Mg6SSe5 [C2/m] / PBEsol / static relative permittivity: 17.1
full-Heusler MnCo2Al / OFR2 / near-Fermi-level density of states (DOS, window half-width ≈ 0.4 eV): 0.647 states/eV per atom / spin polarization ratio near the Fermi energy: 63.60 % / largest atomic spin magnetic moment: 2.660 Bohr magnetons
Hf7ZrN8 [P-1] / r2SCAN / near-Fermi-level density of states (DOS, window half-width ≈ 0.4 eV): 0.304 states/eV per atom
MnSe [Pmm2], Ag substituting for Mn (7-fold site), 1 in 12 / optPBE-vdW (remark: doubtful: the moment doesn't fit the electron count, so bands are partly filled on this k-mesh) / computed highest occupied to lowest unoccupied eigenvalue gap: 0.000 eV
TiAuIn2 [P4/mmm], In-site Ga (Ga(In)), substituted fraction x = 1/16 / r2SCAN / substitution energy: -0.12 eV
W3PN2 [P-62c] / r2SCAN / V/N: 11.8 Å³/atom
γ-VH2 [Fm-3m], vanadium-site W (W(V)), substituted fraction x = 1/16 / r2SCAN / substitution energy: 1.60 eV
Na2PbMnBr6 [R3], neutral Br vacancy defect (Vac(Br)) (site 2 of 2), 30-atom supercell / r²SCAN+rVV10 / M_tot per cell: 16 Bohr magnetons / largest atomic spin magnetic moment: 4.603 Bohr magnetons
Al [I4/mmm], In at a substitutional site (In(Al)), substituted fraction x = 1/36 / r2SCAN / a-axis lattice constant: 2.827 Å / lattice parameter c: 4.052 Å / average distance from the impurity site to the 12 nearest atoms: 2.908 Å / atomic volume change ΔΩ/Ω0: 1.706 %
SrTiN2 [P4/nmm] / PBEsol / V/N: 14.2 Å³/atom
Ba2BiTaO6 [R-3], Bi-site As (As(Bi)), substituted fraction x = 1/7 / HSE06 (remark: doubtful: the cell isn't fully relaxed) / computed largest gap near EF: 3.953 eV / computed highest occupied to lowest unoccupied eigenvalue gap: 3.953 eV; vs experiment: Ba2BiTaO6 (R-3): band gap 3.2 eV (film, 40 nm, optical absorption)
Ta2NbB6 [P-31m], neutral Ta vacancy, 27-atom cell / PBEsol+DMFT / largest long-lived d-shell local moment in the paramagnetic state: 0.003 Bohr magnetons / largest instantaneous d-electron local moment: 1.673 Bohr magnetons
AgIn2Po3At [P1], In-site Al (Al(In)) (next to 4 Po), substituted fraction x = 1/8 / MS1 (remark: doubtful: it includes the strain energy of another functional's geometry) / substitution energy: -0.08 eV
Ag9Ga2Sn [P4/mmm], neutral Ga vacancy, 24-atom cell, from the pure elements / OFR2 (remark: doubtful: it includes the strain energy of another functional's geometry) / ΔEf: 0.61 eV
InAl8 [I4/mmm], (100) facet, slab thickness = 13.2 Å / MS1 / near-Fermi-level density of states (DOS, window half-width ≈ 0.2 eV): 0.389 states/eV per atom
ScCuSnS3 [Cmc21], (110) surface, 3.6 Å film / r²SCAN+SOC / ionization potential (IP): 5.18 eV